Simulation summary

CHGNet 0.3.0 (machine-learned potential) predicts that Cu3TaS2Te2 in Cmm2 (at 4 GPa) (remark: doubtful: it relaxed to a cell whose proportions differ from the given one's by over 8%) has a volume per atom of 21 Å^3/atom. vdW-DF3-opt1 gives BaMgSeS in Pmm2, No. 25 a volume per atom of 27 Å^3/atom. rev-vdW-DF2 predicts that 1T-TaSe2 in P-3m1 (+0.8% uniaxial strain along [11-20]) has a volume per atom of 22 Å^3/atom. Experiment gives unstrained TaSe2 (P63/mmc) a volume of 21.58 Å³/atom (diffraction). DFT (PBEsol) gives Mg₄CuGa in I422, No. 97 a calculated energy gap of 0.0 eV. DFT (r2SCAN) gives Al₄NP₃ in R3m, No. 160 a mh* (harmonic average over directions) of 0.407 m_e. hybrid DFT (HSE06) predicts that TaMo₅ in P-3m1, No. 164 has a volume per atom of 16 Å^3/atom. revM11 gives Na₂CaHfTe₄ in P2/m, No. 10 (pressure: 6 GPa) a calculated smallest direct gap of 4.910 eV. vdW-DF-C09 gives BaMgIn₃ in I-4m2, No. 119 (ε_biax = +0.5% in the (001) plane) a density of electronic states g(E) within roughly 0.2 eV on either side of the Fermi level of 0.329 states/eV per atom, a strain-induced change in total energy of 0.397 meV atom⁻¹ and an average in-plane normal stress (+ tensile, − compressive) of 0.330 GPa. PET-OMat-S (machine-learned potential) predicts that ZrAu₂Al in P6₃/mmc, No. 194 has a formation energy from the elements of -0.6 eV/atom. HSE12 predicts that Ti₃CuAl₂ in P4/mmm, No. 123 (remark: without LO-TO splitting) has an ω_max(Γ) of 313 cm^-1. hybrid DFT (HSE06) predicts that BiAlPAs in P-4m2 (on the lattice of TlAlPAs) has a calculated energy gap of 0.0 eV. DFT (r2SCAN) gives MoSiGe in P3212 (at 9 GPa) a lowest optical phonon frequency at Γ (imaginary shown as negative) of 159.5 cm^-1. hybrid DFT (HSE06) predicts that chalcopyrite-type LiPN₂ has a calculated smallest direct gap of 6.001 eV. r2SCAN+rVV10 gives ordered Sn₀.₂₅Ge₀.₇₅ in R-3m, No. 166 a volume per atom of 26 Å^3/atom. MACE-MPA-0 (machine-learned potential) gives Pb₂Sb₂O₇ in Imma, No. 74 a bulk elastic modulus of 134 GPa. DFT-LDA gives C15 TiCo2 in Fd-3m (+1% biaxial strain in the (110) plane) a density of electronic states g(E) within roughly 0.2 eV on either side of the Fermi level of 1.419 states/eV per atom.